α-GeSe (Pnma), sheet, 1 layer / r²SCAN+rVV10 (remark: doubtful: it relaxed to a cell whose proportions differ from the given one's by over 8%) / theoretical bandgap: 1.60 eV; vs lab value: GeSe (Pnma): band gap = 1.26 eV (nanostructure, 4 layers, diffuse reflectance)
BaCd2P2 (P-3m1), (11-20) surface, 8.9 Å film / r²SCAN / VBM depth below vacuum: 3.98 eV
Cu1 Ge1 In1 Se4 (I-4, No. 82), neutral Cu-on-In antisite, 35-atom cell / LDA / theoretical max. energy gap near EF: 0.620 eV / theoretical highest occupied to lowest unoccupied eigenvalue gap: 0.000 eV; vs lab value: undoped Cu1 Ge1 In1 Se4 (tetragonal): band gap = 1.23 eV
Mo1 Ta1 Te4 (P-6m2, No. 187), neutral Mo-on-Te antisite (next to 3 Mo), 24-atom cell, from the pure elements / rev-vdW-DF2 / defect formation energy: 4.01 eV
Th8Cd3Cu (P422) / GGA-PBEsol / density of electronic states g(E) within roughly 0.4 eV on either side of the Fermi level: 1.219 states/eV per atom
ordered LaCl1.5I1.5 (Amm2, No. 38), neutral O interstitial defect, 24-atom cell, from the pure elements / vdW-DF2 (remark: doubtful: it includes the strain energy of another functional's geometry) / defect formation energy: -0.16 eV
yttrium orthotantalate (P2_1, No. 4), neutral Ta-on-Y antisite, 24-atom cell / GGA-PBE / average outward movement of the atoms coordinating the defect site: -0.182 Å / maximum displacement of a host atom from its unrelaxed position: 0.278 Å
WMoO6 (Pmn21), sheet, 1 layer / GGA-PBE (remark: doubtful) / E_vac − E_CBM: 6.99 eV